Simulation summary

| Formula | Space group | System | experiment | Functional | Volume [Å³/atom] |
|---|---|---|---|---|---|
| MgScBS4 | Pnma | - | - | r2SCANh | 19.4 |
| ordered TlAgTe0.5S0.5 | Pm | - | - | r2SCAN+rVV10 | 25.6 |
| K2AgVSe4 | Fddd | - | volume 28.67 Å³/atom (diffraction) | DFT-PBE | 30.7 |
| InSnI3 | R3c | - | - | DFT (r2SCAN) | 45.6 |
| (C12H8Cl)Cl | P-1 | - | volume 10.75 Å³/atom (125 K, diffraction) | HSE06+D3 | 10.8 |
| RbTl4F5 | I4/m | - | - | PBE0 | 22.7 |
| PbGeF8 | R-3 | - | - | DFT (r2SCAN) | 12.1 |
| Rb2HfF6 (rubidium hexafluorohafnate) | Fm-3m | - | Rb2HfF6 (P-3m1): volume 17.43 Å³/atom (diffraction) | DFT (r2SCAN) | 18.9 |
| RbKMgF4 | P-6 | - | - | PBE0 | 17.1 |
| SrB2S4 | R-3 | - | volume 21.93 Å³/atom (diffraction) | DFT (r2SCAN) | 22.6 |
| LaMn4B4 | P42/n | - | - | DFT-PBE | 11.2 |
| Tl3ScF6 | C2/m | spin-paired calculation | - | DFT (r2SCAN) | 18.9 |